First-principles data

| Crystal | Symmetry | System | experiment | Method | Remark | Result |
|---|---|---|---|---|---|---|
| rhombohedral ordered Mg₀.₂Zn₀.₈Se₀.₄Te₀.₆ | R3m | [11̄00] axis strained uniaxially by +2% | - | HSE12 | - | calculated smallest direct gap 1.778 eV; energy relative to the unstrained cell 2.118 meV/atom; uniaxial stress, positive in tension 1.247 GPa |
| orthorhombic PtHg₅ | Cmmm | - | - | GGA-PBEsol | - | volume 20 Å³ per atom |
| GeV2C2Sn | P3m1 | - | - | LDA | doubtful: the cells may be in different spin or electronic states, so their differences needn't come from the stated change | net magnetic moment 0.2 μB per atom |
| PbS | P21/m | - | PbS (Fm-3m): highest zone-centre phonon 65 cm⁻¹ (at 300 K) | LDA | without LO-TO splitting | highest zone-center phonon frequency 258 cm⁻¹ |
| Al3BN4 | P-43m | at 1.5 GPa | - | HSE | - | calculated smallest direct gap 4.650 eV |
| RuCu8 | I4/mmm | - | - | PET-OMat-S (machine-learned potential) | without LO-TO splitting | highest zone-center phonon frequency 222 cm⁻¹ |
| monoclinic ordered In₀.₅Ga₀.₅S₀.₇₅Se₀.₂₅ | Cm | - | - | EV93 | - | mean electronic relative permittivity 6.066; long-wavelength refractive index (mean over directions) 2.463 |
| tetragonal Pb₂SiO₄ | I4/mmm | - | - | r²SCAN | without LO-TO splitting | highest zone-center phonon frequency 691 cm⁻¹ |
| cubic YZn₄Ag | F4̄3m | - | - | HSE | - | calculated band gap 0.0 eV |
| orthorhombic Zr₄RuCu | Cmmm | -1% isotropic strain within the (100) plane | - | GGA-PBEsol | - | volume 18 Å³ per atom |
| hexagonal LiTaSe₂ | P6̄m2 | - | - | WC | - | volume 18 Å³ per atom |
| tetragonal AuCu₂PSe₄ | I4̄2m | - | - | GGA-PBEsol | - | volume 21 Å³ per atom |
| tetragonal GdScCu₂O₂Te₂ | P4mm | - | - | AM05+U | doubtful | hole mass (harmonic mean over directions) 0.429 m_e |
| orthorhombic Ga₂SeTe₂ | Imm2 | under biaxial strain of +3% in the (001) plane, other dimensions fixed | - | r²SCAN | - | lowest optical phonon at the zone centre (negative if imaginary) 50.08 cm⁻¹; mean electronic relative permittivity 7.929; long-wavelength refractive index (mean over directions) 2.816 |
| tetragonal YLuHgO₂ | I4mm | - | - | MACE-MPA-0 (machine-learned potential) | doubtful: it relaxed to a cell whose proportions differ from the given one's by over 8% | bulk modulus 63 GPa |
| monoclinic ordered Sn₀.₅Ge₀.₂₅Si₀.₂₅ | Cm | - | - | GGA-PBEsol | - | density of states within about 0.2 eV of the Fermi level 0.401 states/eV per atom; shear modulus (Hill average) 28.47 GPa; Young's modulus (Hill average) 74.17 GPa; Drude plasma energy (mean over directions) 7.223 eV; resistivity times mean free path, ρλ (mean over directions) 10.86 10⁻¹⁶ Ω m²; Poisson's ratio (Hill average) 0.302 |